Calculated properties

At the LDA level, an atomically thin sheet of CoI3 (#148) (number of layers: 3) shows a VBM depth below vacuum of 5.53 eV.

At the PET-MAD-S 1.6 (machine-learned potential) level, Ir3ZnGa2 (#123) (remark: without LO-TO splitting) shows a top zone-centre optical mode of 258 cm⁻¹.

At the HISS level, Sc4RhPdGa2 (R-3m) shows a density of states within about 0.4 eV of the Fermi energy of 0.428 states/eV per atom.

According to PBEsol, the (010) ordered InAs0.25Sb0.75 surface (#12) (film thickness 6.2 Å) has a work function Φ of 4.34 eV.

According to PBEsol, YCo3Ga2 (#191) has a cell parameter a of 8.846 angstrom and a unit cell dimension c of 3.777 angstrom. In experiments on it, a = 8.819, c = 4.056 Å (diffraction).

According to PBEsol, a (001) slab of rubidium (thickness ~11 Å, In replacing the outermost Rb atoms) has a work function Φ of 2.20 eV.

At the HSE06 level, cesium hexafluorostannate (#225) shows a K0 of 13 GPa.

At the HSE06+D3(BJ) level, a neutral missing Nb atom (VNb) in niobium oxytribromide (#113) (simulation box of 40 atoms) shows a computed largest energy gap near the Fermi level of 1.750 eV, a computed highest occupied to lowest unoccupied eigenvalue gap of 1.750 eV, a net spin magnetic moment per cell of 1 μB and a maximum spin magnetic moment on a single atom of 0.426 μB.